## Ba4Zr3SnO12 in P4/mmm, +1% biaxial strain parallel to (001)
DFT-r2SCAN results
wavenumber of the lowest-lying optical phonon at the Brillouin zone centre (negative if imaginary): 60.01 cm⁻¹

## VNbO4 in Cmmm, +0.5% biaxial strain parallel to (001)
DFT-PBEsol results
unit cell dimension a: 6.601 Å
lattice parameter b: 6.694 Å
length of lattice vector c: 2.940 Å
mass per unit volume: 5.312 g/cm^3
avg. NN distance rNN: 1.975 Å
d_min(V–first shell): 1.962 Å

## LiFeSnO4 in C2, on the lattice of LiFeTiO4
PBE+U results
calculated bandgap: 2.84 eV

## cubic perovskite AlBiO3 in Pm-3m
r2SCAN+rVV10 results
ΔHf: -2.33 eV atom⁻¹

## elpasolite Cs2LiLaI6
DFT-PBEsol results
atomic volume: 43.3 Å3/atom

## Cs2AgTiF6 in Fm-3m, same cell size and shape as Rb2AgTiF6
DFT-HSE06 results
magnetic moment per atom: 0.10 μB/atom

## lead monosulfide in Fm-3m, same cell size and shape as PbSe
GW (G0W0@LDA) results
calculated bandgap: 1.16 eV
experiment: unstrained PbS (Fm-3m): band gap 0.41 eV (powder, diffuse reflectance)

## Sr2SbTaO6 in P4/mmm, at 8 GPa
DFT-PBE results
unit cell dimension a: 4.114 Å
length of lattice vector c: 8.266 Å
mass per unit volume: 6.813 g/cm^3
avg. NN distance rNN: 2.189 Å

## Mg3CdZn4S8 in Pm
HSE06@PBE results
calculated direct band gap: 3.228 eV

## PbSnSSe in Pmm2, uniaxial ε_[001] = -4.5%, ε⊥ = 0
PET-OMat-S (machine-learned potential) results
E_strained − E_unstrained: 10.75 meV per atom
σ (uniaxial, tension positive): -2.820 GPa

## La2Bi in I4/mmm, +1.5% biaxial strain in the (001) plane
DFT (LDA) results
DOS within ~0.2 eV of EF: 1.410 states/eV per atom

## MnCoAlSn in F-43m
DFT-PBE results
atomic volume: 15.2 Å3/atom

## BaTaNO2 in P4/mmm
HSEsol results
calculated bandgap: 1.41 eV
experiment: BaTaNO2 (cubic perovskite, Pm-3m): band gap 1.8 eV (powder, diffuse reflectance)

## lacunar spinel Mo4GaSe8
DFT-r2SCAN results
magnetic moment per atom: 0.08 μB/atom

## Mg3ZnO4 in C2/m, +1.5% biaxial strain parallel to (001)
optB88-vdW results
atomic volume: 9.9 Å3/atom

## Ta3Ru5B2 in P4/mbm, -3.6% uniaxial strain along [110], other dimensions held
DFT-r2SCAN results
DOS within ~0.4 eV of EF: 0.222 states/eV per atom